With r²SCAN+D3(BJ), we obtain for Te4As3PI4 (P3m1, no. 156) (uniaxial [1-100] strain of +0.8%) a unit cell dimension a of 8.077 angstrom, a lattice parameter c of 6.724 angstrom, a crystallographic density Dx of 5.596 g/cm^3, a mean nearest-neighbour distance of 2.803 angstrom, a minimum first-shell coordination distance d_min of P of 2.641 angstrom and a longest P–X distance (X = first-shell neighbor) of 2.648 angstrom. Calculations on B7NP6 (I-4m2, no. 119) (uniaxial [001] strain of -1.2%) with HSE yield a unit cell dimension a of 3.124 angstrom, a lattice parameter c of 30.39 angstrom, a crystallographic density Dx of 3.084 g/cm^3, a mean nearest-neighbour distance of 1.892 angstrom, a minimum first-shell coordination distance d_min of P of 1.923 angstrom and a longest P–X distance (X = first-shell neighbor) of 1.930 angstrom. Calculations on ZnMoF6 (R-3) with r²SCAN (remark: doubtful: two programs disagree under PBEsol) yield a unit cell dimension a of 5.083 angstrom. With r²SCAN, we obtain for ordered Sc0.5Al0.5N (P3m1, no. 156) (at a pressure of 7.5 GPa) a unit cell dimension a of 3.290 angstrom, a lattice parameter c of 5.074 angstrom, a crystallographic density Dx of 3.490 g/cm^3, a mean nearest-neighbour distance of 1.916 angstrom, a minimum first-shell coordination distance d_min of Al of 1.854 angstrom and a longest Al–X distance (X = first-shell neighbor) of 1.955 angstrom. With r²SCAN, we obtain for YScS2 (Cm, no. 8) a unit cell dimension a of 6.456 angstrom, a b-axis length of 3.726 angstrom, a lattice parameter c of 6.877 angstrom, a crystallographic density Dx of 4.185 g/cm^3, a mean nearest-neighbour distance of 2.631 angstrom and a mean interatomic distance between sulfur and its 6 nearest neighbouring atoms of 2.705 angstrom. Calculations on ordered CuHgInTe0.5S2.5 (P1, no. 1) with r²SCAN yield a unit cell dimension a of 7.068 angstrom, a b-axis length of 7.084 angstrom, a lattice parameter c of 7.105 angstrom, a crystallographic density Dx of 5.982 g/cm^3 and a mean nearest-neighbour distance of 2.394 angstrom. With r²SCAN, we obtain for RbKAu2SeS (Amm2) (+1% biaxial strain in the (001) plane) a unit cell dimension a of 6.788 angstrom, a b-axis length of 6.678 angstrom, a lattice parameter c of 8.144 angstrom, a crystallographic density Dx of 5.663 g/cm^3, a mean nearest-neighbour distance of 2.695 angstrom and a minimum first-shell coordination distance d_min of S of 2.318 angstrom. With HSE, we obtain for Ta2O5 (Cmmm, no. 65) ((100) in-plane biaxial strain of +1.2%) a unit cell dimension a of 3.804 angstrom, a b-axis length of 13.18 angstrom, a lattice parameter c of 3.896 angstrom, a crystallographic density Dx of 7.516 g/cm^3, a mean nearest-neighbour distance of 1.939 angstrom and a minimum first-shell coordination distance d_min of O of 1.905 angstrom. Experimentally, unstrained Ta2O5 (α, orthorhombic (low)) has a density of 8.3 g/cm³. With r²SCAN, we obtain for MgSiF6 (Fm-3m, no. 225) a unit cell dimension a of 7.315 angstrom, a crystallographic density Dx of 2.823 g/cm^3 and a mean nearest-neighbour distance of 1.722 angstrom. With r²SCAN, we obtain for ordered YSc0.5In0.5N2 (Cmmm, no. 65) (at a pressure of 7.5 GPa) a unit cell dimension a of 6.615 angstrom, a b-axis length of 9.401 angstrom, a lattice parameter c of 3.331 angstrom, a crystallographic density Dx of 6.311 g/cm^3, a mean nearest-neighbour distance of 2.308 angstrom and a minimum first-shell coordination distance d_min of Y of 2.349 angstrom. With r²SCAN, we obtain for HfNbSn (I4mm, no. 107) a unit cell dimension a of 3.621 angstrom, a lattice parameter c of 9.297 angstrom, a crystallographic density Dx of 10.63 g/cm^3 and a mean nearest-neighbour distance of 2.972 angstrom. Calculations on 2H-CuAlO2 (P63/mmc) (+2% biaxial strain in the (11-20) plane) with r²SCAN yield a unit cell dimension a of 2.879 angstrom, a lattice parameter c of 11.54 angstrom, a crystallographic density Dx of 4.987 g/cm^3, a mean nearest-neighbour distance of 1.906 angstrom, a minimum first-shell coordination distance d_min of Cu of 1.905 angstrom and a longest Cu–X distance (X = first-shell neighbor) of 1.905 angstrom. As measured, unstrained CuAlO2 (P63/mmc) has a = 2.858, c = 11.293 Å (diffraction). As measured, unstrained CuAlO2 (rhombohedral, R-3m) has a density of 5.104 g/cm³ (X-ray). With r²SCAN, we obtain for HfAl2Mn3 (P4/mmm, no. 123) a unit cell dimension a of 3.109 angstrom, a lattice parameter c of 9.560 angstrom, a crystallographic density Dx of 7.139 g/cm^3, a mean nearest-neighbour distance of 2.675 angstrom, a minimum first-shell coordination distance d_min of Hf of 2.864 angstrom and a longest Hf–X distance (X = first-shell neighbor) of 3.281 angstrom. Calculations on ordered Sn0.5Ge0.5S2 (P-42c, no. 112) with GGA-PBEsol (remark: doubtful) yield a unit cell dimension a of 5.630 angstrom. With r²SCAN, we obtain for PdCoO2 delafossite ((10-10) in-plane biaxial strain of +1.6%) a unit cell dimension a of 2.810 angstrom, a lattice parameter c of 18.04 angstrom, a crystallographic density Dx of 7.860 g/cm^3, a mean nearest-neighbour distance of 1.928 angstrom, a minimum first-shell coordination distance d_min of O of 1.894 angstrom and a longest O–X distance (X = first-shell neighbor) of 2.030 angstrom. When unstrained PdCoO2 (3R delafossite, R-3m) is measured, a = 2.83, c = 17.73 Å (300 K). With r²SCAN, we obtain for RbIn2TlSe4 (P-6m2) a unit cell dimension a of 4.069 angstrom, a lattice parameter c of 15.63 angstrom, a crystallographic density Dx of 6.191 g/cm^3, a mean nearest-neighbour distance of 2.933 angstrom, a minimum first-shell coordination distance d_min of Se of 2.791 angstrom and a longest Se–X distance (X = first-shell neighbor) of 2.795 angstrom. With r²SCAN, we obtain for Mg2Cd3SSe4 (R3m) (+0.75% biaxial strain in the (0001) plane) a unit cell dimension a of 4.276 angstrom, a lattice parameter c of 51.74 angstrom, a crystallographic density Dx of 4.462 g/cm^3, a mean nearest-neighbour distance of 2.589 angstrom, a minimum first-shell coordination distance d_min of Mg of 2.549 angstrom and a longest Mg–X distance (X = first-shell neighbor) of 2.589 angstrom. With r²SCAN, we obtain for SbAlF6 (R-3, no. 148) a unit cell dimension a of 5.178 angstrom, a lattice parameter c of 13.99 angstrom, a crystallographic density Dx of 4.029 g/cm^3 and a mean nearest-neighbour distance of 1.861 angstrom. With GGA-PBEsol, we obtain for AcBr2I (Cmcm) a unit cell dimension a of 4.716 angstrom, a b-axis length of 12.00 angstrom, a lattice parameter c of 9.309 angstrom, a crystallographic density Dx of 6.479 g/cm^3 and a mean nearest-neighbour distance of 3.203 angstrom. Calculations on tungstenite (WS2) (P63/mmc, no. 194) with r²SCAN+D3(BJ) yield a unit cell dimension a of 3.169 angstrom, a lattice parameter c of 12.39 angstrom, a crystallographic density Dx of 7.640 g/cm^3, a mean nearest-neighbour distance of 2.405 angstrom, a minimum first-shell coordination distance d_min of S of 2.405 angstrom and a longest S–X distance (X = first-shell neighbor) of 2.405 angstrom. As measured, it has a = 3.15, c = 12.3 Å (C7) and a density of 7.5 g/cm³ (tungstenite, hexagonal, 283 K). With r²SCAN, we obtain for Rb2OsO2F4 (C2/m) a unit cell dimension a of 10.11 angstrom, a b-axis length of 6.115 angstrom, a lattice parameter c of 4.768 angstrom, a crystallographic density Dx of 5.285 g/cm^3, a mean nearest-neighbour distance of 2.115 angstrom and an angle β between the conventional lattice vectors a and c of 90.91 deg. With HSE, we obtain for MgTl2SnS4 (I-42m, no. 121) a unit cell dimension a of 7.949 angstrom, a lattice parameter c of 6.580 angstrom, a crystallographic density Dx of 5.431 g/cm^3, a mean nearest-neighbour distance of 2.639 angstrom and a mean interatomic distance between thallium and its 10 nearest neighbouring atoms of 3.382 angstrom. With r²SCAN, we obtain for AlN a unit cell dimension a of 3.107 angstrom, a lattice parameter c of 4.978 angstrom, a crystallographic density Dx of 3.271 g/cm^3, a mean nearest-neighbour distance of 1.888 angstrom, a minimum first-shell coordination distance d_min of N of 1.888 angstrom and a longest N–X distance (X = first-shell neighbor) of 1.900 angstrom. Experimentally, AlN (P63mc) has a = 3.111 Å (wurtzite) and a density of 3.25 g/cm³ (ceramic). Calculations on ordered In0.5Ga0.5P0.25As0.75 (P3m1, no. 156) with HSE yield a unit cell dimension a of 4.117 angstrom, a lattice parameter c of 13.62 angstrom, a crystallographic density Dx of 5.189 g/cm^3, a mean nearest-neighbour distance of 2.496 angstrom, a minimum first-shell coordination distance d_min of As of 2.460 angstrom and a longest As–X distance (X = first-shell neighbor) of 2.643 angstrom. With r²SCAN, we obtain for gamma-GeSi2N4 (at a pressure of 5 GPa) a unit cell dimension a of 7.844 angstrom, a crystallographic density Dx of 5.087 g/cm^3, a mean nearest-neighbour distance of 1.860 angstrom, a minimum first-shell coordination distance d_min of Si of 1.876 angstrom, a longest Si–X distance (X = first-shell neighbor) of 1.876 angstrom and a ΔV/V of -1.645 %. With r²SCAN, we obtain for YAu2Si2 (I4/mmm, no. 139) a unit cell dimension a of 4.245 angstrom, a lattice parameter c of 10.19 angstrom, a crystallographic density Dx of 9.746 g/cm^3 and a mean nearest-neighbour distance of 2.576 angstrom. When YAu2Si2 (I4/mmm) is measured, a = 4.23, c = 10.18 Å (ThCr2Si2 type, X-ray powder diffraction). With r²SCAN, we obtain for Ba2OsH6 (Fm-3m, no. 225) a unit cell dimension a of 8.057 angstrom, a crystallographic density Dx of 5.981 g/cm^3, a mean nearest-neighbour distance of 1.983 angstrom and a mean interatomic distance between barium and its 12 nearest neighbouring atoms of 2.862 angstrom. Calculations on RuO4 (I-42m, no. 121) (at a pressure of 1.5 GPa) with HSE06+D3 yield a unit cell dimension a of 4.340 angstrom, a lattice parameter c of 7.915 angstrom, a crystallographic density Dx of 3.678 g/cm^3, a mean nearest-neighbour distance of 1.669 angstrom, a minimum first-shell coordination distance d_min of Ru of 1.669 angstrom and a longest Ru–X distance (X = first-shell neighbor) of 1.669 angstrom. In experiments on RuO4 (monoclinic, C2/c) at ambient pressure, the density is 3.29 g/cm³ (relative density). Calculations on 4H-ZnS (P63mc) (at 5 GPa) with r²SCAN yield a unit cell dimension a of 3.734 angstrom, a lattice parameter c of 12.24 angstrom, a crystallographic density Dx of 4.377 g/cm^3, a mean nearest-neighbour distance of 2.288 angstrom, a minimum first-shell coordination distance d_min of S of 2.286 angstrom and a longest S–X distance (X = first-shell neighbor) of 2.292 angstrom. Measurements on ZnS (4H, P63mc) at ambient pressure find a = 3.814, c = 12.46 Å. Measurements on ZnS (phase not stated) at ambient pressure find a density of 4.11 g/cm³. Calculations on NaAcPb2S4 (I4/mmm, no. 139) with r²SCAN yield a unit cell dimension a of 5.979 angstrom, a lattice parameter c of 12.01 angstrom, a crystallographic density Dx of 6.131 g/cm^3, a mean nearest-neighbour distance of 2.988 angstrom and a mean interatomic distance between sulfur and its 6 nearest neighbouring atoms of 2.994 angstrom. Calculations on Au2ZnSiTe4 (I-42m, no. 121) with r²SCAN yield a unit cell dimension a of 6.131 angstrom, a lattice parameter c of 12.51 angstrom, a crystallographic density Dx of 7.046 g/cm^3 and a mean nearest-neighbour distance of 2.622 angstrom. Calculations on ordered AlP0.6As0.4 (R3m, no. 160) ((0001) in-plane biaxial strain of -2.4%) with r²SCAN yield a unit cell dimension a of 3.832 angstrom, a lattice parameter c of 48.69 angstrom, a crystallographic density Dx of 3.038 g/cm^3, a mean nearest-neighbour distance of 2.364 angstrom, a minimum first-shell coordination distance d_min of As of 2.393 angstrom and a longest As–X distance (X = first-shell neighbor) of 2.446 angstrom.